Within PBEsol, the (001) surface of Ni4S (P-421c) (7.5 Å film) is found to have an average DOS within approximately ±0.2 eV of the Fermi level of 1.373 states/eV per atom.
Within LDA, bismuth selenide (Bi3Se4) (R-3m, no. 166) is found to have a formation enthalpy of -0.25 eV per atom. When Bi3Se4 (R-3m) is measured, the formation enthalpy is -204.5 kJ/mol (powder, 298 K, EMF of concentration cells).
Within WC, substitutional Mn on the Ag site (Mn(Ag)) in BaAgTeF (P4/nmm, no. 129) (1 in 8) (remark: doubtful: it includes the strain energy of another functional's geometry) is found to have a substitution energy E_sub of 1.32 eV.
The (101) surface of Sc3CoCu2 (P4/mmm) (9.0 Å film) was studied in r2SCAN+rVV10, where its net spin moment equals 0.03 μB per atom.
The (110) surface of monoclinic ZrO2 (P21/c) (7.3 Å film) was studied in PBEsol, where its ionization energy equals 6.06 eV.
Within PBEsol, the (100) surface of YNiGe2 (Cmcm) (4.0 Å film) is found to have an average DOS within approximately ±0.2 eV of the Fermi level of 0.738 states/eV per atom.
Within r2SCAN, a (010) slab of potassium strontium cadmium oxide (K2SrCd2O4) (C2/m, no. 12) (3.7 Å film) is found to have an ionization energy of 3.32 eV.
Within PET-OMat-S (machine-learned potential), ordered Hf0.125Zr0.25Ti0.625N (R3m, no. 160) is found to have an elastic stiffness c44 of 165.2 GPa and a ν_H of 0.261.